First-principles data

r2SCAN predicts that KNaGdTaO5 [P4/nmm, tetragonal] has a calculated electronic band gap of 3.72 eV.
r2SCAN predicts that NdCo9Si4 [I4/mcm, tetragonal] has a degree of current spin polarization (negative when minority-spin dominated) of 96 %, a smallest unscreened plasma frequency for any polarisation direction of 2.24 eV, a maximum plasma frequency over all directions of 2.39 eV, a ρλ product of 29.0 10⁻¹⁶ Ω m², a ρ × λ (best axis) of 26.9 10⁻¹⁶ Ω m² and a resistivity scaling figure of merit ρ_0 × λ (worst axis) of 30.2 10⁻¹⁶ Ω m².
r2SCAN predicts that LiTa3O8 [C2/c] has a calculated electronic band gap of 3.90 eV.
HSE06 gives Hg3(BO3)2 [R-3c, rhombohedral] a calculated E_g^dir of 4.05 eV and a calculated band-gap energy (incl. SOC) of 3.93 eV.
r²SCAN+rVV10 gives LiPbI3 [P2_1/m, monoclinic] a mean atomic volume of 38.6 A^3/atom.
G0W0@r²SCAN predicts that SrSm2S2F4 [I4/mmm, tetragonal] (remark: 4f levels left out) has a calculated G0W0 band gap of 3.48 eV.
r2SCAN gives the TiW2Re (0 1 5) surface [Immm, orthorhombic] a WF of 4.09 eV.
r²SCANh predicts that Ag8Ge4OSe4S7 [P1] has a magnetic moment of 0.00 μ_B/atom.
r2SCAN gives AgAsSe [Pnma, orthorhombic] a modulus of elasticity in shear of 11 GPa and a modulus of elasticity of 30 GPa.
r²SCAN+U gives Sr8CaCu7F32 [Immm, orthorhombic] (remark: the magnetic order is undecided) a maximum local magnetic moment of 0.80 μ_B, a volume magnetization μ_0M of 0.02 T and an energy change from FM to the most stable non-FM ordering of 0.0 meV per magnetic atom.
r2SCAN gives Ba5Ru2O9(O2) [C2/c, monoclinic] a magnetic moment of 0.00 μ_B/atom.
HSE06 gives Pb5Zr3Ti2O15 [Cm, monoclinic] a calculated E_g^dir of 3.86 eV.
r²SCAN+rVV10 gives jacutingaite (HgPt2Se3) a modulus of elasticity in shear of 27 GPa and a modulus of elasticity of 72 GPa.
TDDFT on the F centre (PBE0, in an embedded cluster) gives ordered CaSe0.2S0.8 [I4/mmm, tetragonal] an average TD-DFT excitation energy of the F-center absorption band of 2.75 eV, a lowest F-center absorption energy (TDDFT) of 2.65 eV and a F-center band splitting (TDDFT) of 0.15 eV.
r2SCAN predicts that Ti3MoRh [Cmcm] has a mean atomic volume of 15.5 A^3/atom.
Measurements on Nd2O3 (P-3m1) find a band gap of 4.6 eV. GW (G0W0@r²SCAN) predicts that A-type Nd2O3 (start: r²SCAN) (remark: 4f levels left out) has a calculated electronic band gap of 5.79 eV.
r²SCAN+rVV10 predicts that the (010) surface of MgCd2Se2S [Cmc21] has a surface energy σ of 0.53 J m-2.
r2SCAN predicts that Y3MnB7 [Cmcm, orthorhombic] has a formation energy per atom of -0.63 eV atom⁻¹.
the study of a defect in HSE06 (with r²SCAN+rVV10's lattice and size correction) gives a Ge-for-Au substitution in AuSO4 [Pbca, orthorhombic] a HSE06 donor charge transition level below the conduction band minimum of 0.57 eV, a HSE06 defect acceptor level above the VBM of 2.68 eV and a HSE06 energy separation between the deepest defect level and the nearest band edge of 0.57 eV.
PBEsol predicts that NiAs-type TiAs [P6_3/mmc, hexagonal] has a mass density of 5.97 g/cm3, an energy relative to competing phases of 24 meV/atom and a total density of states (TDOS) at E_F of 0.84 per eV per atom.
r2SCAN predicts that the (111) surface of ScPtCu2 [I4/mmm] has a surface energy σ of 1.68 J m-2.
When Bi (R-3m) is measured, the volume is 35.38 Å³/atom (diffraction). r²SCAN+rVV10 predicts that rhombohedral Bi [R-3m, rhombohedral] (without spin polarization) has a mean atomic volume of 35.5 A^3/atom.
r²SCAN+rVV10, against HSE06's band edges predicts that Be in an interstitial position in Cu2InGaTe2Se2 [C2, monoclinic] has a position of the defect's donor level below E_CBM of 0.39 eV and a depth of the deepest CTL from the closest band edge of 0.39 eV.
the study of doping limits (r²SCAN, against HSE06's band edges) gives V2Te2O9 [Fdd2, orthorhombic] a CBM energy minus n-type Fermi-level pinning energy of 0.38 eV.
PBEsol gives Pd9Si2 [Pnma, orthorhombic] a magnetic moment of 0.00 μ_B/atom.
vdW-DF3-opt2 gives Sr4Te3 [R-3m, rhombohedral] a sliding energy barrier of 3.22 meV Å⁻² and an interlayer sliding barrier (at the harder gap if there are two) of 3.22 meV Å⁻².
r2SCAN gives ordered In0.875Al0.125As [F-43m, cubic] a magnetic moment of 0.00 μ_B/atom.
r2SCAN predicts that the (130) surface of Nb3GaC [Cmcm] has a WF of 4.39 eV.
r2SCAN predicts that LaNbN2 [Pnma, orthorhombic] has an energy cost of the most favourable interchange of two atoms of different species of 3.17 eV.
HSE06 predicts that Nd2Ta2O7Cl2 [C2/m, monoclinic] has a mass density of 7.24 g/cm3 and an energy relative to competing phases of -8 meV/atom.
r2SCAN gives the Ni3Si4 (10-14) surface [R-3m, rhombohedral] a N adsorption energy (r2SCAN) of -0.49 eV.
r²SCAN+rVV10 predicts that La4Bi2O [P4/nmm, tetragonal] (remark: the magnetic order is undecided) has a magnetic moment of 0.21 μ_B/atom.